AlWTiC (P-6m2, No. 187), P-6m2-type order, 0% pairs of dissimilar atoms by WC (remark: doubtful: it includes the strain energy of another functional's geometry) => energy difference ΔE with respect to the P-3m1 ordered configuration 18.06 meV atom⁻¹
GeSi2O6 (C2, No. 5), uniaxially strained by +2.4% along [100], zero transverse strain by GGA-PBEsol => energy difference ΔE with respect to the unstrained lattice 1.456 meV atom⁻¹, uniaxial stress σ (positive in tension) 1.623 GPa
diamond-cubic Ge (Fd-3m) by GFN1-xTB (tight binding) => Hill shear modulus 33.36 GPa, Hill-averaged Young's modulus 86.26 GPa, second-order elastic constant C11 104.5 GPa, second-order elastic constant C12 51.88 GPa, second-order elastic constant C44 39.07 GPa, isotropic Poisson ratio (VRH) 0.293 [experiment: shear modulus 52 GPa (300 K, sqrt(C44(C11-C12)/2) from single-crystal constants), Young's modulus 132 GPa, C11 129 GPa (single crystal, 300 K), C12 48.23 GPa (single crystal, 298 K), C44 67.2 GPa (single crystal), Poisson's ratio 0.207 (isotropic average of measured elastic constants)]
ordered Zr0.25Ti0.75N (Cmmm, No. 65) by r²SCAN => lattice parameter a 6.133 Å, lattice parameter b 8.670 Å, c-axis length 3.071 Å, crystal density 5.915 g/cm³, mean nearest-neighbour (NN) spacing 2.143 Å, shortest Ti–neighbor distance in the first coordination shell 2.117 Å